Simulation summary

Mo₃Te₄ in R-3 was studied in r²SCAN+D3(BJ)-ATM, where its V/N equals 25.7 Å3/atom. In the lab, it shows a volume of 24.94 Å³/atom (293 K, diffraction).

Within PBEsol, NpTe in Pm-3m is found to have a formation enthalpy of -0.30 eV atom⁻¹.